DFT results

[hybrid DFT (HSE06)] Nb9AsO25 (P4/n), -3% uniaxial strain along [110] (remark: doubtful): electron effective mass = 1.21 m_e
[rVV10] C10H14MgN4O8 (P-1, No. 2), biaxially strained by -0.75% in the (001) plane: volume = 9 Å³/atom [expt.: unstrained C10H14MgN4O8 (P-1): volume = 9.69 Å³/atom (293 K, diffraction)]
[DFT (PBEsol)] Be1 Hg2 S1 Se2 (Cmc21, No. 36): transverse speed of sound in a polycrystal = 1.781 km/s, elastic Debye temperature = 209.7 K
[vdW-DF3-opt1] Cu6 Ge1 Pt1 (P-6m2, No. 187): calculated band gap = 0.0 eV
[DFT (r2SCAN)] Cd3 Se4 Sn1 (P2/c, No. 13): formation energy = -0.6 eV/atom
[PET-OMat-S (machine-learned potential)] wurtzite indium phosphide (P63mc, No. 186), biaxially strained by -0.8% in the (10-10) plane: energy relative to the unstrained cell = 1.176 meV/atom, mean in-plane stress, positive in tension = -0.916 GPa
[SOGGA11] YNiCuZn (R3m), -2% uniaxial strain along [11-20]: volume = 18 Å³/atom
[hybrid DFT (HSE06)] CrAs (chromium arsenide) (I41md, No. 109), fixed VAs cell (remark: doubtful: the run may have ended in a false, metastable or unconverged electronic or spin state): largest spin moment on one atom = 2.138 μB [expt.: unstrained CrAs (orthorhombic MnP-type, Pnma): ordered moment = 1.7 μB (powder, for Cr, neutron diffraction)]
[MACE-MPA-0+D3(BJ) (machine-learned potential)] Cd3 Mn1 S3 Se1 (Amm2, No. 38): shear modulus (Hill average) = 12.00 GPa, Young's modulus (Hill average) = 33.48 GPa, Poisson's ratio (Hill average) = 0.395, longitudinal speed of sound in a polycrystal = 3.833 km/s, transverse speed of sound in a polycrystal = 1.596 km/s, elastic Debye temperature = 183.8 K
[DFT (r2SCAN)] Al1 Cr1 O2 Zr6 (Amm2, No. 38), under an applied pressure of 4 GPa: volume = 16 Å³/atom
[DFT-LDA] Co2O3 (cobalt(III) oxide) (Ia-3, No. 206): volume = 8 Å³/atom
[hybrid DFT (HSE06)] Co4 In3 Sn3 (P2/c, No. 13): calculated band gap = 0.0 eV
[DFT (r2SCAN)] Mg3 Se3 Te4 Zn4 (R3m, No. 160): electron effective mass = 0.16 m_e
[DFT (r2SCAN)] Cd3 Cu2 Sn1 (Cmmm, No. 65): formation energy = 0.2 eV/atom
[hybrid DFT (HSE06)] In1 O6 V2 (C2/m, No. 12), biaxially strained by +1.5% in the (001) plane: magnetic moment = 0.1 μB/atom
[MACE-MPA-0 (machine-learned potential)] Co1 Ga1 O3 (P63/mmc, No. 194) (remark: without LO-TO splitting): highest zone-center phonon = 608 cm-1